Calculated properties

At the r2SCAN+rVV10 level, TaAl (Pm-3m, cubic) (remark: doubtful) shows a mean carrier speed at the Fermi energy of 4.792 10⁵ m/s. At the PBE level, AuCu3-type ScGa3 (remark: doubtful) shows a mean carrier speed at the Fermi energy of 6.986 10⁵ m/s. According to PBE, Ni3Si (Pm-3m) (-0.8% uniaxial strain along [110]) has a mean carrier speed at the Fermi energy of 1.639 10⁵ m/s, a strain-induced change in total energy of 0.675 meV/atom and an axial stress under uniaxial loading (tensile positive) of -2.393 GPa. According to PBEsol, alpha′-Ag3In (Pm-3m, cubic) (at p = 2.5 GPa) has a mean carrier speed at the Fermi energy of 12.40 10⁵ m/s, a VRH shear modulus G of 30.30 GPa, a modulus of elasticity (Hill average) of 83.75 GPa, a C11 of 136.0 GPa, a C12 of 109.2 GPa and a C44 of 51.85 GPa. In the lab, Ag3In (alloy, P63/mmc) at ambient pressure shows a Young's modulus of 82.3 GPa (303 K, nanoindentation). At the LAK level, TiTaAl2 (P4/mmm, tetragonal) (remark: doubtful) shows a mean carrier speed at the Fermi energy of 4.180 10⁵ m/s. According to r2SCAN, niccolite (NiAs) (remark: doubtful) has a mean carrier speed at the Fermi energy of 5.950 10⁵ m/s. At the LDA+SOC level, L12 TiPd3 (Pm-3m, cubic) shows a mean carrier speed at the Fermi energy of 2.648 10⁵ m/s. At the PBE+rVV10L level, hcp Re (remark: doubtful) shows a mean carrier speed at the Fermi energy of 5.024 10⁵ m/s.